DFT results

Crystal  Space group  System  Theory  Remark  Result  observed
Pb<sub>2</sub>SSe  R-3m  neutral Pb vacancy defect (VPb), 28-site supercell, all Δμ = 0 relative to the elemental phases  revPBE  doubtful: it includes the strain energy of another functional's geometry  formation energy 1.83 eV  -
MnTe<sub>2</sub>Zn  P-4m2  neutral Mn vacancy defect (VMn), 32-atom simulation cell  PBEsol  -  mean outward shift of the defect site's first shell of neighbours -0.168 Å; largest shift of a host atom 0.176 Å  -
Al<sub>3</sub>NbTi<sub>2</sub>  P-3m1  (10-10) surface, 7.8 Å thick film  PET-MAD-S 1.6 (machine-learned potential)  -  surface energy 2.10 J/m²  -
TaVNb2O10  Cm  -  HSE06  -  computed band gap 2.27 eV  -
Ru  -  (111) film, about 11 Å thick, with Au for the outermost Ru  r2SCAN  -  density of states within about 0.2 eV of the Fermi level 0.760 states/eV per atom  -
STi  -  (10-10)-cut slab, film thickness ~8 Å  WC  -  density of states within about 0.2 eV of the Fermi level 1.206 states/eV per atom  -
Hf2SSeTe2  Cm  phosphorus incorporated on the sulfur sublattice (P_S) (site 2 of 2), 1 out of 4  PBE+D3(BJ)  -  lattice constant a 26.26 Å; lattice constant b 3.754 Å; lattice constant c 6.519 Å; mean distance from the doped site to its 3 nearest neighbours 2.516 Å; change in volume per atom -0.402 %  -
CsI  -  (110)-cut slab, ~11 Å thick, outermost Cs replaced by Rb  HSEsol  -  computed band gap 4.27 eV  -
tetragonal O<sub>2</sub>Zr  -  (100) surface, 10.8 Å thick film  LDA  -  electron affinity 2.70 eV  O2Zr (phase not stated): electron affinity = 2.07 eV
Nb<sub>2</sub>P<sub>3</sub>Ta  P-6m2  -  vdW-DF-cx  -  density of states within about 0.4 eV of the Fermi level 0.269 states/eV per atom  -
alpha′-CoFe  -  -  WC  -  volume 11.2 Å³ per atom  volume = 11.66 Å³/atom (diffraction)
AlNbO4  Pbcn  (010) surface, 16.9 Å film  r2SCAN  -  ionization energy 7.08 eV  -